Simulation summary

With HSE06, we obtain for orthorhombic Bi2Se3 (Pnma) a computed E<sub>gap</sub> of 1.51 eV. In experiments on Bi2Se3 (tetradymite, R-3m), the band gap is 0.27 eV (298 K). Calculations on Zn<sub>4</sub>InAlO<sub>7</sub> (P6<sub>3</sub>/mmc) (-2.4% uniaxial strain along [1-100]) with HSE06@PBE yield a computed E<sub>gap</sub> of 3.04 eV. Calculations on LiScPdGe (F-43m) with PBEsol yield a computed E<sub>gap</sub> of 0.66 eV. With r2SCAN, we obtain for Nb<sub>5</sub>Ir<sub>7</sub> (Pmm2) (+3.6% biaxial strain in the (001) plane, other dimensions held) a computed E<sub>gap</sub> of 0.00 eV. Calculations on NbIr<sub>2</sub>Cu<sub>3</sub>Al<sub>2</sub> (P3m1) with r2SCAN yield a computed E<sub>gap</sub> of 0.00 eV. Calculations on C<sub>2</sub>N<sub>2</sub>O<sub>3</sub> (Pnma) with GW (G0W0@r2SCAN) yield a computed E<sub>gap</sub> of 6.40 eV. With mBEEF, we obtain for Li<sub>3</sub>VO<sub>4</sub> (P2/c) a computed E<sub>gap</sub> of 2.61 eV. In experiments on Li3VO4 (Pmn21), the optical gap is 3.87 eV (single crystal, UV-visible transmission edge). Calculations on Ag2ZnSnSTe3 (Cm) ((001)-plane biaxial strain: +1%) with HSE06 yield a computed E<sub>gap</sub> of 0.45 eV. With r2SCAN, we obtain for Nb<sub>2</sub>SiC (P6<sub>3</sub>/mmc) (+1% biaxial strain in the (0001) plane) a computed E<sub>gap</sub> of 0.00 eV. Calculations on Ga<sub>2</sub>Al<sub>2</sub>N<sub>3</sub>As (Cm) (on the lattice of Ga2Al2N3P) with r2SCAN yield a computed E<sub>gap</sub> of 0.00 eV. Calculations on C<sub>4</sub>H<sub>12</sub>Br<sub>4</sub>CuN<sub>2</sub> (C2/c) (at 9 GPa) with MS0 yield a computed E<sub>gap</sub> of 0.96 eV. With HSE06, we obtain for NbV<sub>2</sub>Si (Ama2) a computed E<sub>gap</sub> of 0.00 eV. With HSE06+D3, we obtain for Te2I (C2/m) a computed E<sub>gap</sub> of 0.97 eV. When Te2I (phase not stated) is measured, the band gap is 0.69 eV (single crystal, thermal gap from conductivity, electrical conductivity vs temperature). With HSE06, we obtain for SrSnS2 (R-3m) a computed E<sub>gap</sub> of 1.85 eV. With HSE06, we obtain for Mg<sub>3</sub>NbAu<sub>4</sub> (P4/mmm) (+1% biaxial strain in the (001) plane) a computed E<sub>gap</sub> of 0.00 eV. With HSE06, we obtain for TaRuCoGa (F-43m) (-1% biaxial strain in the (111) plane) a computed E<sub>gap</sub> of 0.00 eV. With WC, we obtain for CrIr3 (Pm-3m) (+1.5% uniaxial strain along [111]) a computed E<sub>gap</sub> of 0.00 eV. Calculations on ZrNbCN (Pmma) (+1% biaxial strain in the (001) plane, other dimensions held) with TM yield a computed E<sub>gap</sub> of 0.00 eV. Calculations on rock-salt YN (Fm-3m) with LDA (remark: doubtful: the gap is so narrow that the bands may be crossed or inverted) yield a computed E<sub>gap</sub> of 0.02 eV. Experimentally, it has a band gap of 1.5 eV. Calculations on Y<sub>2</sub>S<sub>2</sub>Se (Immm) (on the lattice of Bi2S2Se) with HSE06 yield a computed E<sub>gap</sub> of 3.00 eV. Calculations on Ga<sub>3</sub>Al<sub>5</sub>PAs<sub>7</sub> (Pm) (on the lattice of In3Al5PAs7) with PBE0-1/3 yield a computed E<sub>gap</sub> of 2.69 eV. With M05-2X, we obtain for C<sub>10</sub>H<sub>6</sub>S<sub>2</sub> (P-1) a computed E<sub>gap</sub> of 5.76 eV. With HSE06, we obtain for SrCaFeN<sub>2</sub> (C2/m) (-0.75% uniaxial strain along [100]) a computed E<sub>gap</sub> of 2.08 eV. With r2SCAN, we obtain for CuAu-ordered Ga2PAs (P-4m2) a computed E<sub>gap</sub> of 1.55 eV. When Ga2PAs (alloy, F-43m) is measured, the band gap is 2.0 eV (300 K). With DD-RSH-CAM, we obtain for C46H44N6S2 (P-1) a computed E<sub>gap</sub> of 1.85 eV. With HSE12, we obtain for Cu3PS4 (I-42m) a computed E<sub>gap</sub> of 2.57 eV. With r2SCAN, we obtain for UPtSn (F-43m) a computed E<sub>gap</sub> of 0.00 eV. With PBEsol0, we obtain for CsCuSe (Cmcm) a computed E<sub>gap</sub> of 3.31 eV. With BEEF-vdW, we obtain for MoCo<sub>5</sub> (Cmmm) (+3% biaxial strain in the (100) plane, other dimensions held) a computed E<sub>gap</sub> of 0.00 eV. Calculations on Ba<sub>2</sub>Cu<sub>2</sub>PSbF<sub>2</sub> (P4mm) (on the lattice of Ba2Cu2AsSbF2) with HSE06 yield a computed E<sub>gap</sub> of 0.00 eV. With optB88-vdW, we obtain for C<sub>8</sub>H<sub>4</sub>N<sub>2</sub>Se<sub>2</sub> (P2<sub>1</sub>/c) (at 0.5 GPa) a computed E<sub>gap</sub> of 2.78 eV. Calculations on ZrTa<sub>3</sub>C<sub>4</sub> (C2/m) (+1.6% uniaxial strain along [100]) with PBEsol yield a computed E<sub>gap</sub> of 0.00 eV.